First-principles data

At the PBEsol+D3 level, a neutral vacant Ga site (VGa) (site 1 of 2) in gamma-gallium(II) selenide (under +2% of biaxial strain in the (0001) plane, 28-atom cell) shows a theoretical maximum bandgap in the neighbourhood of the Fermi energy of 0.220 eV and a theoretical HOMO-LUMO gap of 0.000 eV. As measured, undoped GaSe (R3m) has a band gap of 2.0 eV.